Q: What does PET-MAD-S 1.6+D3(BJ) (machine-learned potential) give for Ba3Y2S6 (barium yttrium sulfide) (space group I4/mmm)?
A: The enthalpy of formation is -2.48 eV atom⁻¹.

Task: estimate the GFN1-xTB (tight binding) result for In3GaP4 (indium gallium phosphide) (space group P-4m2) (-1.6% biaxial strain in the (001) plane).
Answer: softest optical mode frequency at q = 0 (negative if unstable) 49.83 cm⁻¹

Task: estimate the MACE-MPA-0 (machine-learned potential) result for rock-salt GeSe (space group Fm-3m) (+1.5% biaxial strain in the (001) plane).
Answer: V/N 23.3 A^3/atom
In experiments on unstrained GeSe (Pnma), the volume is 22.91 Å³/atom (diffraction).

Task: estimate the PBEsol result for rock-salt AgCl (space group Fm-3m) (+1.5% uniaxial strain along [110], other dimensions held).
Answer: softest optical mode frequency at q = 0 (negative if unstable) 104.7 cm⁻¹, average high-frequency dielectric constant 5.417 and long-wavelength index of refraction (isotropic average) 2.327
Experimentally, unstrained AgCl (Fm-3m) has an electronic permittivity of 4. Experimentally, unstrained AgCl (cubic, Fm-3m) has a refractive index of 2.071 (293 K).

Task: estimate the optB88-vdW result for Pt2Sn2S7Se (space group Cm) (+3% uniaxial strain along [100], other dimensions held).
Answer: effective mass of electrons 0.58 m₀

Q: What does PBE give for GaCuSSe (space group Pmm2)?
A: The configurational energy (I212121 ordering taken as zero) is 9.967 meV atom⁻¹.

Task: estimate the PET-OMat-S (machine-learned potential) result for Na5Sb5P6H2 (space group Cm) (remark: without LO-TO splitting).
Answer: highest optical phonon frequency at Γ 1587 cm⁻¹

Task: estimate the HSE06@PBE result for 3C-SiC (space group F-43m) (+1.2% uniaxial strain along [001]).
Answer: calculated minimum direct energy gap 5.764 eV
In the lab, unstrained SiC (cubic, F-43m) shows a smallest direct gap of 6.0 eV (300 K).

Q: What does PBEsol give for SnGeSi10 (space group Cm) (-2% biaxial strain in the (100) plane)?
A: The calculated energy gap is 0.27 eV.

Task: estimate the PET-MAD-S 1.6 (machine-learned potential) result for SbGa2AlN4 (space group Pm).
Answer: enthalpy of formation -0.38 eV atom⁻¹

Q: What does SevenNet-l3i5 (machine-learned potential) give for ZrNbO4 (zirconium niobium oxide) (space group P2_1/m)?
A: The Voigt–Reuss–Hill shear modulus is 40.50 GPa, the modulus of elasticity (Hill average) is 113.0 GPa, the ν_VRH is 0.395, the v_L (polycrystal) is 6.222 km/s, the transverse wave speed c_T in a polycrystalline solid is 2.596 km/s and the θ_D from elastic constants is 388.2 K.

Task: estimate the LDA result for Ge5Si (space group Imm2) (-2% uniaxial strain along [100]).
Answer: V/N 21.1 A^3/atom

Q: What does PET-OMat-S (machine-learned potential) give for intermetallic Na3Ag2 (space group P4/mmm)?
A: The V/N is 25.8 A^3/atom.

Task: estimate the MACE-MPA-0+D3(BJ) (machine-learned potential) result for AlGaB2N4 (space group P-6m2).
Answer: elastic stiffness constant C44 18.04 GPa

Task: estimate the PET-OMat-S (machine-learned potential) result for Li3Fe3PdO8 (lithium iron palladium oxide) (space group R-3m).
Answer: elastic stiffness constant C44 25.38 GPa, ν_VRH 0.284, v_L (polycrystal) 6.054 km/s, transverse wave speed c_T in a polycrystalline solid 3.325 km/s and θ_D from elastic constants 508.6 K

Q: What does PBE give for Sr3Co4Sb4 (space group Fmm2)?
A: The enthalpy of formation is -0.42 eV atom⁻¹.

Task: estimate the PBEsol result for a two-dimensional crystal of CdPbO2 (cadmium lead oxide) (-2% biaxial strain in its plane).
Answer: reciprocal of the direction-averaged inverse hole effective mass 0.620 m₀, E(ε) − E(0) 7.100 meV atom⁻¹ and mean in-plane stress (σ_xx + σ_yy)/2 (negative in compression) -1.266 N/m

Q: What does r²SCAN+rVV10 give for PbSrSn2O6 (lead strontium tin oxide) (space group I-42m)?
A: The calculated minimum direct energy gap is 2.770 eV.

Q: What does rev-vdW-DF2 give for PbHfO2S (space group P4/mmm) (at 15 GPa)?
A: The calculated minimum direct energy gap is 1.312 eV.

Task: estimate the WC result for intermetallic RuRh2CoAl4 (space group P4mm) (-2.25% biaxial strain in the (001) plane).
Answer: calculated energy gap 0.00 eV

Q: What does HSEsol give for C3Si2 (space group R3m)?
A: The calculated minimum direct energy gap is 2.788 eV.

Q: What does PBE+U give for Ba2YFe3O7 (barium yttrium iron oxide) (space group C2/m)?
A: The magnetic moment per atom is 0.08 μ_B/atom.

Q: What does rSCAN give for intermetallic SrAg2Ga (space group R-3m)?
A: The mean density of states in a window of roughly ±0.2 eV centred on E_F is 0.464 states/eV per atom and the mean magnitude of the group velocity on the Fermi surface is 7.255 10⁵ m/s.

Task: estimate the PBE+rVV10L result for Zn2AsBr (space group R3m).
Answer: enthalpy of formation -0.39 eV atom⁻¹